Compound  Space group  Case  Functional  Average volume per atom [Å^3/atom]  experiment
cubic Dy3Ni3P4  I-43d  -  PBE  17  -
orthorhombic ordered Hf0.75Ti0.25O2  Immm  +3% [100] uniaxial strain  PET-OMat-S (machine-learned potential)  12  -
Hf3V2  P3m1  -  PBEsol  19  -
hexagonal ZnTaN2  P-6m2  -  PET-OMat-S (machine-learned potential)  11  -
monoclinic ordered W0.25Mo0.75  P2/m  -  PBE  16  -
monoclinic Ba4FeNiO8  Pc  -  PBE  17  -
cubic Y2CoTiO6  Fm-3m  -  PET-OMat-S (machine-learned potential)  11  -
tetragonal Nd2Ni2Cd  P4/mbm  -  PBE  22  volume = 21.33 Å³/atom (diffraction)
orthorhombic ReBiO4  Cmcm  -1% [001] uniaxial strain  PET-MAD-S 1.6 (machine-learned potential)  13  unstrained ReBiO4 (Cmcm): volume = 13.20 Å³/atom (diffraction)
orthorhombic ordered Zr0.8Hf0.2O2  Immm  -  r2SCAN+D3(BJ)-ATM  11  -
orthorhombic Tm12Mn5Sb  Immm  -  PBE  24  -
tetragonal Na4BN2Cl  P4/mmm  -  PET-OMat-S (machine-learned potential)  26  -